BaMg2P2 (P-3m1): calculated and measured properties

Lattice constant c
- experiment: 7.58 Å (powder, Guinier X-ray diffraction)
- calculated, DFT (PBEsol): 7.501 Å
- calculated, r2SCAN meta-GGA: 7.601 Å
- calculated, DFT (PBE): 7.619 Å

Lattice constant a
- experiment: 4.367 Å (powder, Guinier X-ray diffraction)
- calculated, DFT (PBEsol): 4.342 Å
- calculated, r2SCAN meta-GGA: 4.362 Å
- calculated, DFT (PBE): 4.387 Å